Calculated properties

At the rigid-ion Morse (force field) level, Ge1 O8 Sn3 in #65 shows an average volume per atom of 11.3 Å3/atom.
At the GFN1-xTB (tight binding) level, diamond-cubic germanium in #227 (under 3 GPa pressure) shows an average volume per atom of 23.5 Å3/atom. Measurements on Ge (Fd-3m) at ambient pressure find a volume of 22.64 Å³/atom (298 K, diffraction).
At the PET-OMat-S (machine-learned potential) level, lithium tantalum niobium oxide (Li₂TaNbO₆) in #148 (-2% biaxial strain parallel to (0001)) shows an average volume per atom of 10.7 Å3/atom.
According to MACE-MPA-0 (machine-learned potential), C2 Si5 Sn1 in #8 (+3% biaxial strain parallel to (001)) has an average volume per atom of 16.9 Å3/atom.
According to PET-MAD-S 1.6 (machine-learned potential), In4Sb3P in P-43m has an average volume per atom of 32.4 Å3/atom.
According to PBE+D3(BJ), Sn4SSe7 in Pm has an average volume per atom of 25.2 Å3/atom.
At the SevenNet-0 (machine-learned potential) level, the Co-Ag-Al compound Co₂AgAl in #187 shows an average volume per atom of 13.4 Å3/atom.
According to PBE+D3(BJ), purple plague (AuAl₂) has an average volume per atom of 18.0 Å3/atom. In the lab, AuAl2 (Fm-3m) shows a volume of 18.00 Å³/atom (diffraction).